At the HSE06 level, Sn2Ca (P-3m1) shows a mean atomic volume of 31 Å3/atom.
At the r2SCAN level, Ga2AlN2P (Imm2) (+0.5% biaxial strain in the (100) plane) shows a mean atomic volume of 14 Å3/atom.
According to r2SCAN, WCa2O5 (C2/c) has a mean atomic volume of 13 Å3/atom.
At the r2SCAN+rVV10 level, SiC (P-6m2) (at 2 GPa) shows a mean atomic volume of 13 Å3/atom. Measurements on SiC (51-layer polytype, R3m) at ambient pressure find a volume of 10.34 Å³/atom (diffraction).
According to HSE06, Rb6H4IBr (C2/m) has a mean atomic volume of 34 Å3/atom.
According to GFN1-xTB (tight binding), Ga2AlAs3 (I-4m2) (+1% biaxial strain in the (001) plane) has a mean atomic volume of 23 Å3/atom.
At the HSE06 level, PtMo2HfS8 (C2/m) shows a mean atomic volume of 20 Å3/atom.
At the MACE-MPA-0 (machine-learned potential) level, La2SnSe (P4/mmm) shows a mean atomic volume of 32 Å3/atom.
At the r2SCAN level, Sr2FeO2F2 (I4/mmm) (-3.6% uniaxial strain along [110]) shows a mean atomic volume of 14 Å3/atom.
At the LDA level, SnCd4S2Te3 (R3m) shows a mean atomic volume of 31 Å3/atom.
At the r2SCAN level, Al4NAs2Sb (I-4) shows a mean atomic volume of 20 Å3/atom.
At the SevenNet-l3i5 (machine-learned potential) level, SC16 GaAs (Pa-3) shows a mean atomic volume of 22 Å3/atom. As measured, GaAs (F-43m) has a volume of 22.59 Å³/atom (diffraction).